Simulation summary

At the r2SCAN meta-GGA level, HgMn3STe3 in C2 shows a polycrystalline transverse sound velocity of 1.560 km s⁻¹ and an elastic-constant Debye temperature TD of 168.8 K.
According to GGA-PBEsol, Cs3RbTlBr5 in P1 has a polycrystalline transverse sound velocity of 1.175 km s⁻¹ and an elastic-constant Debye temperature TD of 111.6 K.
At the GGA-PBEsol level, Na2MgZrSe4 in P2/m shows a polycrystalline transverse sound velocity of 2.451 km s⁻¹ and an elastic-constant Debye temperature TD of 286.5 K.
At the GGA-PBEsol level, Sn3Si2Ge in Imm2 shows a polycrystalline transverse sound velocity of 2.731 km s⁻¹ and an elastic-constant Debye temperature TD of 299.6 K.
According to PET-OMat-S (machine-learned potential), Cd4SO3 in P-43m has a polycrystalline transverse sound velocity of 1.707 km s⁻¹ and an elastic-constant Debye temperature TD of 215.5 K.
At the SevenNet-l3i5 (machine-learned potential) level, PtRhCu10 in C2/m shows a polycrystalline transverse sound velocity of 2.081 km s⁻¹ and an elastic-constant Debye temperature TD of 301.7 K.
At the GGA-PBEsol level, HfZrSn2S8 in C2/m shows a polycrystalline transverse sound velocity of 2.317 km s⁻¹ and an elastic-constant Debye temperature TD of 269.0 K.
According to GGA-PBEsol, MgGeAs2 in Pna2_1 has a polycrystalline transverse sound velocity of 2.416 km s⁻¹ and an elastic-constant Debye temperature TD of 276.4 K.
According to GGA-PBEsol, CaMgSn2O6 in R3 has a polycrystalline transverse sound velocity of 3.479 km s⁻¹ and an elastic-constant Debye temperature TD of 501.3 K.
At the GGA-PBEsol level, B7NP6 in I-4m2 shows a polycrystalline transverse sound velocity of 6.828 km s⁻¹ and an elastic-constant Debye temperature TD of 1017 K.
According to PET-OMAD-S (machine-learned potential), FeRuSi2 in P4/mmm has a polycrystalline transverse sound velocity of 3.831 km s⁻¹ and an elastic-constant Debye temperature TD of 566.2 K.
According to PET-OMAD-S (machine-learned potential), Al3InTe4 in Pm-3m has a polycrystalline transverse sound velocity of 2.127 km s⁻¹ and an elastic-constant Debye temperature TD of 240.1 K.
At the HSE06 hybrid DFT level, SrLaZnNbO6 in P1 (remark: doubtful) shows a polycrystalline transverse sound velocity of 3.145 km s⁻¹ and an elastic-constant Debye temperature TD of 448.7 K.
According to DFT-LDA, In4PTe3 in Pm-3m has a polycrystalline transverse sound velocity of 1.924 km s⁻¹ and an elastic-constant Debye temperature TD of 215.3 K.
At the GGA-PBEsol level, GaAl3P3Sb in Pmm2 shows a polycrystalline transverse sound velocity of 3.470 km s⁻¹ and an elastic-constant Debye temperature TD of 408.5 K.
At the GGA-PBEsol level, CoIr3Sb4TeSe3 in R3 shows a polycrystalline transverse sound velocity of 2.801 km s⁻¹ and an elastic-constant Debye temperature TD of 342.0 K.
At the r2SCAN meta-GGA level, Al2H5F in C2 shows a polycrystalline transverse sound velocity of 5.153 km s⁻¹ and an elastic-constant Debye temperature TD of 806.5 K.
According to PET-OMAD-S (machine-learned potential), AlN in R3m has a polycrystalline transverse sound velocity of 5.969 km s⁻¹ and an elastic-constant Debye temperature TD of 901.5 K. In experiments on AlN (wurtzite, P63mc), the transverse speed of sound is 6333 m/s and the Debye temperature is 962 K (for T < 300 K).
According to HSE03, TaNbSiGe in Pmm2 has a polycrystalline transverse sound velocity of 2.623 km s⁻¹ and an elastic-constant Debye temperature TD of 345.6 K.
At the PET-OMat-S (machine-learned potential) level, Ba2SrNiO4 in C2/c shows a polycrystalline transverse sound velocity of 2.384 km s⁻¹ and an elastic-constant Debye temperature TD of 302.0 K.
At the r2SCAN meta-GGA level, CaF2 in Pnma shows a polycrystalline transverse sound velocity of 3.222 km s⁻¹ and an elastic-constant Debye temperature TD of 464.8 K. When CaF2 (Fm-3m) is measured, the Debye temperature is 515 K (273 K, from elastic constants). When CaF2 (fluorite, Fm-3m) is measured, the transverse speed of sound is 3.62 km/s.
According to GGA-PBEsol, MoRu in Pmmn has a polycrystalline transverse sound velocity of 3.222 km s⁻¹ and an elastic-constant Debye temperature TD of 441.8 K.
At the GGA-PBEsol level, ZrRhPdAg in Pmmm shows a polycrystalline transverse sound velocity of 2.846 km s⁻¹ and an elastic-constant Debye temperature TD of 376.5 K.
At the GGA-PBEsol level, Rb3AuI2 in Immm shows a polycrystalline transverse sound velocity of 1.106 km s⁻¹ and an elastic-constant Debye temperature TD of 102.5 K.
According to PET-OMat-S (machine-learned potential), Mg4BeCdTe6 in Cm has a polycrystalline transverse sound velocity of 1.858 km s⁻¹ and an elastic-constant Debye temperature TD of 194.2 K.
At the SevenNet-l3i5 (machine-learned potential) level, CdZnSi2SbP3 in P1 shows a polycrystalline transverse sound velocity of 2.503 km s⁻¹ and an elastic-constant Debye temperature TD of 295.3 K.
At the PET-OMAD-S (machine-learned potential) level, VMoIr6 in Fm-3m shows a polycrystalline transverse sound velocity of 3.359 km s⁻¹ and an elastic-constant Debye temperature TD of 460.5 K.
According to r2SCAN meta-GGA, BaSr7Sn16 in Pm has a polycrystalline transverse sound velocity of 1.654 km s⁻¹ and an elastic-constant Debye temperature TD of 168.8 K.
At the HSE06 hybrid DFT level, La2PdCu in Amm2 shows a polycrystalline transverse sound velocity of 1.341 km s⁻¹ and an elastic-constant Debye temperature TD of 152.5 K.
At the GGA-PBEsol level, W8AlGa3 in Immm shows a polycrystalline transverse sound velocity of 2.405 km s⁻¹ and an elastic-constant Debye temperature TD of 323.7 K.
At the MACE-MPA-0 (machine-learned potential) level, Ni3PdZn4As4 in P-43m shows a polycrystalline transverse sound velocity of 1.850 km s⁻¹ and an elastic-constant Debye temperature TD of 246.7 K.
At the GGA-PBEsol level, Rb2K2Na4SeS3 in I4mm shows a polycrystalline transverse sound velocity of 2.152 km s⁻¹ and an elastic-constant Debye temperature TD of 237.6 K.